DFT results

When Na3B7O12 (P-1) is calculated with DFT-HSE06, the computed smallest valence-to-conduction band separation at the same k-point is 6.80 eV and the computed E_g (with SOC) is 6.72 eV.

We ran DFT-r2SCAN on tellurium(IV) oxide (P-1) and found that its computed smallest valence-to-conduction band separation at the same k-point is 3.18 eV and its computed E_g (with SOC) is 3.06 eV. Experimentally, TeO2 (P43212) has a band gap of 3.69 eV (powder, 295 K, diffuse reflectance). Experimentally, TeO2 (alpha-TeO2 (paratellurite), P41212) has a smallest direct gap of 3.79 eV (powder, diffuse reflectance spectroscopy).

When Zr2Ru3Bi2 (R3m) is calculated with DFT-HSE06, the computed smallest valence-to-conduction band separation at the same k-point is 0.64 eV, the computed E_g (with SOC) is 0.64 eV and the computed lowest direct energy gap with spin–orbit effects is 0.64 eV.

We ran DFT-HSE06 on Rb3PrNd2S6 (C2/m) (remark: 4f levels left out) and found that its computed smallest valence-to-conduction band separation at the same k-point is 3.42 eV.

When MgTi2O4 (P1) is calculated with DFT-HSE06, the computed smallest valence-to-conduction band separation at the same k-point is 1.65 eV.

We ran DFT-r2SCAN on LaV2O6(IO3) (Pbcm) and found that its computed smallest valence-to-conduction band separation at the same k-point is 2.87 eV and its computed E_g (with SOC) is 2.83 eV.

We ran DFT-HSE06 on Na8As2S (C2/m) and found that its computed smallest valence-to-conduction band separation at the same k-point is 0.87 eV and its computed E_g (with SOC) is 0.81 eV.

When TlTmIn2Cl6 (R-3) is calculated with DFT-HSE06 (remark: 4f levels left out), the computed smallest valence-to-conduction band separation at the same k-point is 3.63 eV, the computed E_g (with SOC) is 3.55 eV and the computed lowest direct energy gap with spin–orbit effects is 3.55 eV.

We ran DFT-HSE06 on CsBe2MnCl8 (P-1) and found that its computed smallest valence-to-conduction band separation at the same k-point is 1.33 eV.

When Cs2Nb3O5Cl7 (C2/c) is calculated with r²SCAN+rVV10, the computed smallest valence-to-conduction band separation at the same k-point is 2.85 eV.

When NaCuAsO4 (P2_1/c) is calculated with r²SCAN+U, the computed smallest valence-to-conduction band separation at the same k-point is 2.17 eV.

When Fr2NbAt6 (I4/mmm) is calculated with DFT-HSE06, the computed smallest valence-to-conduction band separation at the same k-point is 1.14 eV.